Calculated properties

* TlGaSeTe (P4mm), at p = 2 GPa: DFT-PBEsol (remark: doubtful) lattice parameter a 3.412 Å, lattice constant c 8.239 Å, D_calc 8.319 g/cm3, average nearest-neighbour interatomic distance 3.011 Å, smallest first-neighbour distance of selenium 2.701 Å, maximum distance from Se to its first-shell neighbors 2.701 Å
* SnSi7C8 (Cm): TPSS harmonic mean of the directional hole effective masses 0.682 m_e
* Re2RuB2 (P4/mbm): DFT-r2SCAN calculated energy band gap 0.00 eV
* zinc-blende ZnSe, -1% equibiaxial strain in (001): DFT-PBEsol (remark: doubtful) orientationally averaged electronic relative permittivity εr,∞ 7.452, long-wavelength index of refraction (isotropic average) 2.730 [observed: unstrained ZnSe (F-43m): electronic permittivity 5.9; unstrained ZnSe (zincblende, F-43m): refractive index 2.66 (wavelength within 546-633 nm)]
* In2SeS, two-dimensional (2D) nanosheet, +4.8% uniaxial strain along the shortest lattice vector: vdW-DF-cx (remark: doubtful) electron affinity χ 4.93 eV
* Bi4O4Cl3Br (Amm2), +1.5% equibiaxial strain in (001): vdW-DF2 (remark: doubtful) harmonic mean of the directional hole effective masses 3.027 m_e
* HfZrNbGeO8 (I-4): DFT-PBEsol E_f -2.88 eV per atom
* Li2In3Sn2Pb (Pmmm), +1.5% biaxial strain in (001), no Poisson relaxation: PET-MAD-S 1.6 (machine-learned potential) strain-induced change in total energy 3.083 meV per atom, average in-plane stress (σxx + σyy)/2 (tensile > 0) 1.311 GPa
* Ir4SiGe3 (I4mm): MACE-MPA-0 (machine-learned potential) softest optical mode frequency at q = 0 (negative if unstable) 18.18 cm-1
* Hf3Ti5N8 (Pmmm): LDA (VWN) density of states within about 0.4 eV of the Fermi energy 0.418 states/eV per atom
* SnSi3 (P3m1): DFT-PBE lattice parameter a 4.055 Å, lattice constant c 6.729 Å, D_calc 3.517 g/cm3, average nearest-neighbour interatomic distance 2.437 Å, smallest first-neighbour distance of silicon 2.375 Å, maximum distance from Si to its first-shell neighbors 2.628 Å
* CdMg3S3Te (P3m1), +2% equibiaxial strain in (0001): GW (G0W0 from PBE) calculated energy band gap 2.34 eV
* Li4AgBr5 (I4/mmm), at p = 2 GPa: DFT-PBE volume 20.9 Å³/atom
* MgZnSe2 (Cm), +1.6% biaxial strain in the (100) plane, other dimensions held: DFT-r2SCAN average nearest-neighbour interatomic distance 2.509 Å, smallest first-neighbour distance of zinc 2.472 Å, maximum distance from Zn to its first-shell neighbors 2.504 Å
* ScAlO3 (R3c): HSE03 calculated direct band gap 6.542 eV
* nickeline (NiAs) (P63/mmc): PET-OMAD-S (machine-learned potential) softest optical mode frequency at q = 0 (negative if unstable) 130.9 cm-1